Computed values

With WC, we obtain for PdIn2 (I4/mcm) (remark: doubtful) an electronic DOS in a window of about ±0.2 eV centered on the Fermi energy of 0.376 states/eV per atom.
Calculations on Nb$_{3}$C$_{2}$ (P4/mbm, #127) with OFR2 yield a formation energy per atom of -0.32 eV/atom.
Calculations on D03 Fe$_{3}$Ge (+1.5% uniaxial strain along [111]) with GGA-PBEsol yield an electronic DOS in a window of about ±0.2 eV centered on the Fermi energy of 0.766 states/eV per atom, an average v$_{F}$ of 2.732 10⁵ m/s, a spin polarisation in the vicinity of the Fermi level of -22.19 %, a maximum spin magnetic moment on a single atom of 2.530 μB, a magnetocrystalline anisotropy per atom (positive favours an easy axis over an easy plane) of -0.001 meV per atom and a magnetocrystalline anisotropy energy density (positive for an easy axis) of -0.008 MJ/m³. Experiment gives unstrained Fe3Ge (Pm-3m) an ordered moment of 2.2 μB (for Fe, magnetization and Mossbauer spectroscopy).
Calculations on Ir$_{2}$C (Pnnm, #58) (on the lattice of Co2C) with GGA-PBEsol yield an electronic DOS in a window of about ±0.2 eV centered on the Fermi energy of 0.303 states/eV per atom.